Simulation summary

Measurements on La2O3 (P-3m1) find a bulk modulus of 113 GPa (powder, high-pressure equation of state). vdW-DF2 predicts that hexagonal lanthana has an incompressibility of 107 GPa.